## SiSn (R-3m)
HSE06@PBE results
computed smallest direct gap: 1.012 eV

## tetragonal PdF₄(100) (I4₁md), thickness t = 6.6 Å
HSE06@PBE results
computed smallest direct gap: 1.335 eV

## TiO2(B) (C2/m), (100) surface, 11.5 Å film
LDA results
computed smallest direct gap: 2.968 eV
experiment: bulk TiO2 (anatase, I41/amd): smallest direct gap 3.98 eV (experiment quoted from earlier work)

## hexagonal BN (P6̄m2), two-dimensional crystal, 2-layer stack
non-SCC DFTB+LJ (tight binding) results
computed smallest direct gap: 3.949 eV
experiment: BN (hexagonal (layered), P63/mmc): smallest direct gap 6.42 eV (film, 300 K, photocurrent excitation spectroscopy)

## α-quartz SiO₂
RPBE+D3 results
computed smallest direct gap: 6.351 eV
experiment: SiO2 (P42/mnm): optical gap 8.75 eV (single crystal, 290 K, optical absorption threshold)

## marcasite-type OsP2 (Pnnm)
HSE06 results
computed smallest direct gap: 1.920 eV

## monoclinic Zr₂O₂STe (P2₁)
HSE06@PBE results
computed smallest direct gap: 3.101 eV

## hexagonal PbHgSeTe (P6₃mc), two-dimensional crystal, 1 ML
PBE+D3(BJ) results
computed smallest direct gap: 0.357 eV

## trigonal InGaSeTe (P3m1), two-dimensional crystal, 2-layer stack
PBE+D3 results
computed smallest direct gap: 1.207 eV

## O3-NaCoO2 (R-3m)
LDA results
computed smallest direct gap: 0.952 eV

## CuPt-ordered Ga₀.₅Al₀.₅As
HSE06@PBE results
computed smallest direct gap: 1.573 eV

## 3R-ZrCl₂, two-dimensional crystal, 3-layer stack
LDA results
computed smallest direct gap: 1.504 eV

## tetragonal Ga₃As₂P (I4̄m2)
PBEsol results
computed smallest direct gap: 0.737 eV

## trigonal ordered InSe₀.₅S₀.₅ (P3̄m1), two-dimensional crystal, 1 ML
PBE+D3(BJ) results
computed smallest direct gap: 1.814 eV

## cubic AlSb
HSE06@PBE results
computed smallest direct gap: 2.136 eV
experiment: smallest direct gap 2.38 eV (sphalerite)

## rhombohedral ordered In₀.₅Ga₀.₅Se (R3m), two-dimensional crystal, 3-layer stack
PBE0@PBE results
computed smallest direct gap: 1.966 eV